Simulation summary

* orthorhombic YPb₂VO₆ [Amm2], (010) facet, 12.4 Å thick: GGA-PBEsol mean distance to the nearest neighbour 1.970 Å, distance between the film's outermost nuclei 11.88 Å, shortest distance between two atoms 1.632 Å
* orthorhombic Ag₃PS₄ (silver thiophosphate) [Pmn2₁], (100) facet, 11.3 Å thick: GGA-PBEsol electron affinity 3.85 eV
* TiTe2 [Fd-3m]: GGA-PBEsol formation energy -0.66 eV per atom; vs measured: TiTe2 (P-3m1): formation enthalpy -50.9 kcal/mol
* Ta₃AlC₂ MAX phase, substitutional N impurity at the C site, 1 out of 16: MACE-MPA-0 (machine-learned potential) substitution energy -0.40 eV
* monoclinic yttrium oxide, (100) facet, 11.3 Å thick: PET-OMAD-S (machine-learned potential) surface energy 1.22 J/m²; vs measured: Y2O3 (monoclinic, C2/m): mean surface energy 2.78 J/m² (surface enthalpy)
* hexagonal La₃Sc [P6₃/mmc], (0001) facet, 8.5 Å thick: DFT-LDA mean distance to the nearest neighbour 3.355 Å, distance between the film's outermost nuclei 5.561 Å, shortest distance between two atoms 3.176 Å
* Ga2PSb [P3m1], Mg substituting for Ga (next to 3 P and 1 Sb), 1 in 18: r2SCAN meta-GGA density of states within about 0.4 eV of the Fermi level 0.102 states/eV per atom
* rhombohedral Zn₂PI [R3m]: SevenNet-l3i5+D3(BJ) (machine-learned potential) elastic constant C44 6.07 GPa, Poisson's ratio (Hill average) 0.339
* ZrTiSi4 [F222], (110) surface, 8.6 Å film: GGA-PBE density of states within about 0.2 eV of the Fermi level 0.607 states/eV per atom
* rhombohedral GeS (germanium monosulfide) [R3m], two-dimensional (2D) nanosheet, 1-layer-thick film: PBE0@PBE computed smallest direct gap 4.203 eV; vs measured: bulk GeS (Pnma): smallest direct gap 1.7 eV (single crystal, 20 K, photoreflectance)
* tetragonal TiNbO₄ [I-4m2]: r2SCAN meta-GGA magnetic moment 0.13 μB per atom
* KNa3In2Al2 [P-4m2]: GGA-PBEsol formation energy 0.05 eV per atom
* rhombohedral Cd₂SSe [R3m], (11-20) facet, 4.3 Å thick: WC computed band gap 1.97 eV
* tetragonal Cd₄HgS₅ [I-4m2]: Stillinger-Weber (force field) lowest optical phonon at the zone centre (negative if imaginary) 58.13 cm⁻¹
* monoclinic Sn₃SiGe₂O₁₂ [P2]: rigid-ion Morse (force field) (remark: doubtful: it relaxed to a cell whose proportions differ from the given one's by over 8%) shear modulus (Hill average) 12.02 GPa, Young's modulus (Hill average) 27.28 GPa, highest zone-centre vibration of the computed cell 1023 cm⁻¹, energy of mixing from SnSiO4 and SnGeO4 in the P2 structure 2.445 meV/atom, Poisson's ratio (Hill average) 0.135, longitudinal speed of sound in a polycrystal 2.799 km/s
* CuPt-ordered Ga₂PAs [R3m], neutral missing Ga atom (next to 3 As and 1 P), simulation box of 28 atoms: GGA-PBE mean outward shift of the defect site's first shell of neighbours -0.268 Å, largest shift of a host atom 0.330 Å
* GaN (gallium nitride), (10-10) slab, roughly 11 Å in thickness, outermost Ga sites occupied by Al: vdW-DF-cx ionization energy 5.44 eV
* beta-diniobium nitride: optB88-vdW density of states within about 0.4 eV of the Fermi level 0.437 states/eV per atom
* RbAlO2 [Pna21]: HSE06@PBE computed band gap 5.37 eV
* GaAlN2 [P3m1], neutral N interstitial, 48-atom cell: AM05 net spin moment of the cell 1 μB, largest spin moment on one atom 0.355 μB
* BiSbTe3, neutral Bi-on-Te antisite (next to 3 Bi and 3 Sb) in a sheet, 20-atom cell: revPBE work function 4.92 eV
* In2GaP3 [Imm2], (010) surface, 18.2 Å film: HSE06@PBE computed band gap 1.78 eV
* orthorhombic Hf₃ZrCN₃ [Amm2]: PET-OMAD-S (machine-learned potential) shear modulus (Hill average) 158.0 GPa, Young's modulus (Hill average) 391.2 GPa, highest zone-centre vibration of the computed cell 633.7 cm⁻¹, energy of mixing from Hf4CN3 and Zr4CN3 in the Cmmm structure -7.042 meV/atom
* monoclinic PdPtGeSi [Pm]: GGA-PBE density of states within about 0.4 eV of the Fermi level 0.261 states/eV per atom
* monoclinic KH₂OCl₃ [Pc]: MACE-MPA-0 (machine-learned potential) formation energy -1.16 eV per atom
* monoclinic Nb₄As₃P [Cm]: GGA-PBEsol density of states within about 0.4 eV of the Fermi level 0.262 states/eV per atom
* α-tin [Fd-3m]: WC density of states within about 0.4 eV of the Fermi level 0.084 states/eV per atom, shear modulus (Hill average) 21.37 GPa, Young's modulus (Hill average) 54.92 GPa, elastic constant C11 63.00 GPa, elastic constant C12 32.39 GPa, elastic constant C44 26.72 GPa; vs measured: C11 69 GPa (gray tin, 300 K), C12 29.3 GPa (gray tin, 300 K), C44 36.2 GPa (gray tin); Sn (β, I41/amd): Young's modulus 50 GPa (298 K); Sn (β-Sn (white), I41/amd): shear modulus 19.9 GPa
* trigonal CuGaS₂ (copper gallium sulfide) [P3m1], (11-20) facet, 3.8 Å thick: GGA-PBE electron affinity 3.61 eV
* SnSi4C3Ge2 [P3m1]: revTPSS density of states within about 0.4 eV of the Fermi level 0.138 states/eV per atom
* rhombohedral IrCo [R-3m], neutral missing Co atom, in-plane biaxial strain of -1.5%, (0001) orientation (pseudocubic {111}), 32-atom simulation cell: GGA-PBE (remark: not the ground state) mean outward shift of the defect site's first shell of neighbours -0.009 Å, largest shift of a host atom 0.018 Å
* orthorhombic Ti₂SiGe [Pmmm], biaxially strained by -1.2% in the ordered crystal's own (100) plane: PW91 density of states within about 0.4 eV of the Fermi level 0.653 states/eV per atom
* monoclinic ZrTiO₄ (zirconium titanate) [Pc], (010) facet, 4.9 Å thick: DFT-LDA surface energy 1.05 J/m²